Calculated properties

| crystal | space group | theory | result | measured |
|---|---|---|---|---|
| cubic LuSc3N4 | Pm-3m | hybrid DFT (HSE06) | calculated Eg^dir 0.81 eV | - |
| orthorhombic KNaPdTe2 | Pmmn | hybrid DFT (HSE06) | calculated Eg^dir 1.62 eV | - |
| cubic Cs2SnGeBr6 | Fm-3m | hybrid DFT (HSE06) | calculated Eg^dir 0.78 eV | Cs2SnGeBr6 (alloy, Pm-3m): band gap 1.9 eV (diffuse reflectance) |
| cubic TlTaCl6 | F-43m | hybrid DFT (HSE06) | calculated Eg^dir 3.73 eV | - |
| rhombohedral Y2Th2O7 | R-3m | hybrid DFT (HSE06) | calculated Eg^dir 5.98 eV | - |
| monoclinic CsNbMo2Te3 | P2_1/m | hybrid DFT (HSE06) | calculated Eg^dir 0.44 eV | - |
| ScAlO3 | R-3 | hybrid DFT (HSE06) | calculated Eg^dir 6.47 eV | - |
| rhombohedral NaYS2 | R-3m | hybrid DFT (HSE06) | calculated Eg^dir 4.18 eV | - |
| Na5TaO5 | C2/c | r²SCAN+rVV10 | calculated Eg^dir 2.97 eV | - |
| orthorhombic RuInGa | Fdd2 | hybrid DFT (HSE06) | calculated Eg^dir 1.18 eV | - |
| monoclinic LaBiO2Cl2 | P2_1/m | r²SCANh | calculated Eg^dir 4.96 eV; ρ_calc 6.43 g/cc; decomposition energy (negative if stable) -14 meV/atom | - |
| tetragonal RbAlSb2 | P-42_1m | hybrid DFT (HSE06) | calculated Eg^dir 1.97 eV | - |
| NaAlS2 | Pna21 | hybrid DFT (HSE06) | calculated Eg^dir 4.89 eV | - |
| monoclinic LiNbSiO5 | Cc | DFT (r2SCAN) | calculated Eg^dir 3.88 eV | - |
| hexagonal CaCuAs | P6_3/mmc | hybrid DFT (HSE06) | calculated Eg^dir 1.21 eV | - |
| rhombohedral K3Cu3P2 | R-3m | hybrid DFT (HSE06) | calculated Eg^dir 2.08 eV | - |